Computed values

NaNbSe2 in P63/mmc was studied in HSE06@PBE, where its theoretical E$_{gap}$ equals 0.83 eV. Within MACE-MPA-0 (machine-learned potential), rock-salt CdTe in Fm-3m, No. 225 (remark: without LO-TO splitting) is found to have a highest optical phonon frequency at Γ of 50 cm-1. Experiment gives CdTe (F-43m) a highest zone-centre phonon of 141 cm⁻¹ (Raman scattering). Ag$_{2}$As$_{2}$S$_{3}$Te$_{3}$ in Cm, No. 8 was studied in DFT (PBE), where its near-Fermi-level density of states (DOS, window half-width ≈ 0.2 eV) equals 0.359 states/eV per atom. SnSiO$_{4}$ in Cmmm, No. 65 was studied in HSE06 hybrid DFT, where its theoretical minimum direct band gap equals 3.713 eV.